α-sodium ferrite
functional: r2SCAN
remark: not the ground state
magnetization M: 1.25 μ_B/atom
observed: saturation moment per atom = 1.25 μB (in a saturating field, pulsed-field magnetization to 25 T)

CoSn2I6 (C2/m)
functional: rVV10
magnetization M: 0.33 μ_B/atom